- HfVO4 in P21, (001) surface, 9.9 Å film: HSE06 (remark: doubtful: the step to a band edge, which was taken from another method's bands, may not hold here) electron affinity χ 2.23 eV
- GeBiSbTe4 in C2/m, isolated sheet, 1L: HSE06 electron affinity χ 4.09 eV
- rock-salt muriate of potash(1 1 0) slab in Fm-3m, 11.3 Å slab: PBE+D3(BJ)-ATM electron affinity χ 1.43 eV; vs measured: KCl (Fm-3m): electron affinity = 0.6 eV (published photoelectric threshold minus luminescence-excitation gap)
- LiBC5(0 1 0) slab in Amm2, 11.5 Å slab: r2SCAN electron affinity χ 5.00 eV
- TiBi2AlO6(11-20) slab in R-3, 11.1 Å slab: r2SCAN electron affinity χ 3.20 eV
- zinc-blende GaSb in F-43m, (110) surface, 8.6 Å film: PBE electron affinity χ 3.84 eV; vs measured: electron affinity = 4.06 eV (single crystal, (110) face, photoelectric threshold minus gap)
- tetragonal yttrium(III) phosphate(1 1 0) slab, 9.7 Å slab: PBEsol electron affinity χ 2.55 eV
- 2H-SiC in P63mc, (10-10) surface, 21.4 Å film, hydrogen-capped: PBE electron affinity χ 2.46 eV
- Na2InGa3O6, isolated sheet: HSEsol (remark: doubtful) electron affinity χ 3.46 eV
- 2H-WSSe in P63mc, sheet, 3 layers: LDA (remark: doubtful) electron affinity χ 3.64 eV
- BaNCSCl(0 1 0) slab in P21/m, 4.6 Å slab: r2SCAN electron affinity χ 2.03 eV
- zinc-blende GaAs in F-43m, (110) surface, 8.1 Å film: PBEsol electron affinity χ 3.85 eV; vs measured: electron affinity = 4.07 eV (single crystal, (110) face, photoelectric threshold minus gap)